| Compound | Symmetry | Functional | Calculated band gap E_g [eV] | experiment |
|---|---|---|---|---|
| trigonal Cd₅ZnO₆ | P31m, #157 | DFT-PBEsol | 0.00 | Cd5ZnO6 (alloy, Fm-3m): band gap 1.09 eV (film, ARPES) |
| tetragonal In₂Zr₂Sc₄ON | I4/mmm, #139 | DFT (LDA) | 0.00 | - |